Computed values

formula & space group & system & theory & remark & result & lab value \\
\hline
M-yttrium niobate & - & point defect Sn_{Nb}, site fraction 1/4 & PBEsol & - & net spin moment of the cell 1 μB; largest spin moment on one atom 0.196 μB & - \\
tetragonal Al4Ni & I4/mmm, #139 & - & r2SCAN+rVV10 & doubtful & density of states within about 0.4 eV of the Fermi level 0.367 states/eV per atom & - \\
Ga7AlP8 & Pm & neutral Ga vacancy (site 3 of 5), 32-atom cell, from the pure elements & LDA & doubtful: it includes the strain energy of another functional's geometry & formation energy 4.69 eV & - \\
trigonal ordered Sn0.0625Si0.9375 & P3m1, #156 & neutral point defect Vac_{Si} (site 9 of 15), calculated in a cell of 64 atoms & TM & - & density of states within about 0.4 eV of the Fermi level 0.107 states/eV per atom & - \\
wurtzite zinc oxide & P63mc, #186 & point defect Au_{Zn}, site fraction 1/18 & PBEsol & - & net spin moment of the cell 0.926 μB; largest spin moment on one atom 0.231 μB & - \\
hexagonal Co (cobalt) & P6/mmm, #191 & (0001) surface, t_film = 11.2 Å & MEAM (force field) & - & surface energy 2.05 J/m2 & Co (phase not stated): mean surface energy 1.95 J/m² (at melting point) \\
tetragonal MoW2 (001) surface & I4/mmm, #139 & t_film = 9.4 Å & HSE06 & - & theoretical band gap 0.00 eV & - \\
rhombohedral Al4Rh3 (0001) surface & R-3m, #166 & t_film = 13.4 Å & r2SCAN+D3(BJ)-ATM & - & work function 4.49 eV & - \\
Hf3Zr5Au8In4 & Amm2 & - & PBEsol & - & density of states within about 0.4 eV of the Fermi level 0.572 states/eV per atom; shear modulus (Hill average) 62.00 GPa; Young's modulus (Hill average) 162.6 GPa; highest zone-centre vibration of the computed cell 205.4 cm⁻¹; energy of mixing from Hf2Au2In and Zr2Au2In in the P42/mnm structure 0.977 meV/atom; Poisson's ratio (Hill average) 0.311 & - \\
orthorhombic ordered Hf0.25Zr0.75Bi & Pmmn, #59 & neutral point defect Zr_{Hf}, 32-atom host supercell, chemical potentials taken from the elemental phases & PET-MAD-S 1.6 (machine-learned potential) & - & formation energy -0.38 eV & - \\
Sn3Si4Ge7 & Imm2 & neutral Si-on-Sn antisite (site 1 of 3), 28-atom cell & r2SCAN & - & mean outward shift of the defect site's first shell of neighbours -0.175 Å; largest shift of a host atom 0.189 Å & - \\
tetragonal MnSr2Te2F2 & P-4m2, #115 & point defect Cr_{Mn}, site fraction 1/4 & r2SCAN & - & lattice constant a 4.239 Å; lattice constant c 9.583 Å; mean distance from the doped site to its 4 nearest neighbours 2.723 Å; change in volume per atom 0.053 % & - \\
orthorhombic ordered Rb0.5K0.5Au (010) surface & Amm2, #38 & t_film = 4.7 Å & r2SCAN & - & theoretical smallest direct gap 0.422 eV & - \\
CoCu3Al & I4mm & (110) surface, 7.5 Å film & LDA & doubtful: it includes the strain energy of another functional's geometry & surface energy 1.88 J/m2 & - \\
monoclinic Pb2As3O6Br & P21/m, #11 & point defect Si_{As} (site 1 of 3), site fraction 1/12 & PET-OMat-S (machine-learned potential) & - & substitution energy -1.79 eV & - \\
NaCl-type tin selenide & - & point defect Zn_{Sn}, site fraction 1/16 & HISS & - & theoretical widest gap near the Fermi level 0.255 eV; theoretical gap between filled and empty levels 0.255 eV & undoped SnSe (orthorhombic GeS type, Pnma): band gap 0.9 eV \\